DFT results

TiHg (P4/mmm) was studied in OFR2, where its volume equals 18.3 Å³ per atom. In experiments on it, the volume is 18.29 Å³/atom (diffraction).

CrMo2Os6Si3 (Immm, no. 71) was studied in r2SCAN meta-GGA, where its volume equals 13.7 Å³ per atom.

Ag2CdSe4 (I41/a, no. 88) was studied in HSEsol (remark: doubtful: the cell's symmetry or starting geometry may have kept it from a lower structure), where its volume equals 22.2 Å³ per atom.

ordered Mg0.5Cd0.5O (R-3m, no. 166) (biaxial ε∥ = +0.8%, (0001) plane) was studied in r2SCAN meta-GGA, where its volume equals 11.3 Å³ per atom.

Within HSE06 hybrid DFT, PbPdPt2O6 (Cmmm) is found to have a volume of 12.3 Å³ per atom.

Within MS2, AcAgOS (P4/nmm, no. 129) is found to have a volume of 19.5 Å³ per atom.

Within r2SCAN+SOC, BaCaAuGa (R3m) is found to have a volume of 34.3 Å³ per atom.

Within MACE-MPA-0 (machine-learned potential), RhPt5 (Cmmm, no. 65) (biaxial ε∥ = +1.5%, (010) plane) is found to have a volume of 15.6 Å³ per atom.

Cs2CdS2 (Ibam, no. 72) (biaxial ε∥ = +0.8%, (010) plane) was studied in r2SCAN meta-GGA, where its volume equals 35.6 Å³ per atom.

Within PET-OMAD-S (machine-learned potential), In2AlBAs4 (Amm2, no. 38) (at p = 3 GPa) is found to have a volume of 21.9 Å³ per atom.

Within r2SCAN meta-GGA, Sr3CaO4 (Pm-3m) (+0.5% uniaxial strain along [001]) is found to have a volume of 16.6 Å³ per atom.

AgFeSb (P4/nmm, no. 129) was studied in HISS, where its volume equals 19.4 Å³ per atom.

Within r2SCAN+D3(BJ), YHBrI (P63mc, no. 186) (under uniaxial strain of -2% in the [0001] direction) is found to have a volume of 24.0 Å³ per atom.

Within BLYP, Ti2AlN (R-3m) is found to have a volume of 13.8 Å³ per atom.

AgScSnO4 (I-4, no. 82) was studied in WC, where its volume equals 17.7 Å³ per atom.

Au6LiAg (Cmmm, no. 65) was studied in DFT (PBEsol) (remark: doubtful: it relaxed to a cell whose proportions differ from the given one's by over 8%), where its volume equals 16.5 Å³ per atom.

Within PET-OMAD-S (machine-learned potential), ordered La3GeSe1.5S0.5 (C2, no. 5) is found to have a volume of 27.9 Å³ per atom.

Within r2SCAN meta-GGA, B4N2AsP (Pm, no. 6) is found to have a volume of 9.1 Å³ per atom.

Within rMS-RPBEl, TaRhIrAl (Pmmm) is found to have a volume of 14.9 Å³ per atom.

ordered MgCdSnSe2.5S0.5 (Cm, no. 8) was studied in r2SCAN+D3(BJ)-ATM, where its volume equals 22.9 Å³ per atom.

Mg2CdTe2Se (Cmc21) was studied in PET-OMAD-S (machine-learned potential), where its volume equals 31.3 Å³ per atom.

Within HSE06 hybrid DFT, NaRhSe2 (R3m, no. 160) is found to have a volume of 20.6 Å³ per atom.

Within DFT (PBEsol), Zr2CSb (P63/mmc) is found to have a volume of 17.5 Å³ per atom.

Ca3AgGa2 (P4/mmm, no. 123) was studied in LAK, where its volume equals 25.6 Å³ per atom.

Within HSE06 hybrid DFT, La3FeNiAu2 (Cm, no. 8) (remark: not the ground state; doubtful) is found to have a volume of 25.1 Å³ per atom.

Pd2P4S5O7 (P1, no. 1) was studied in DFT (PBEsol), where its volume equals 16.2 Å³ per atom.

Within HSE06 hybrid DFT, ordered Ba0.5Ca0.5NiSi (P4mm, no. 99) is found to have a volume of 23.3 Å³ per atom.

Within optB86b-vdW, CuGaSn (P4/nmm, no. 129) is found to have a volume of 19.4 Å³ per atom.

MnAu2Ga (Fm-3m, no. 225) (under uniaxial strain of +2.4% in the [110] direction) was studied in r2SCAN+rVV10, where its volume equals 16.2 Å³ per atom.

Within DFT-LDA, rock salt GaTe (Fm-3m, no. 225) is found to have a volume of 24.1 Å³ per atom. In experiments on GaTe (C2/m), the volume is 29.94 Å³/atom (diffraction).

BaAuZn2Ga (Imm2, no. 44) (at p = 2 GPa) was studied in r2SCAN meta-GGA, where its volume equals 21.7 Å³ per atom.

Within HSE06+D3, CaClAt (P4/nmm) is found to have a volume of 29.7 Å³ per atom.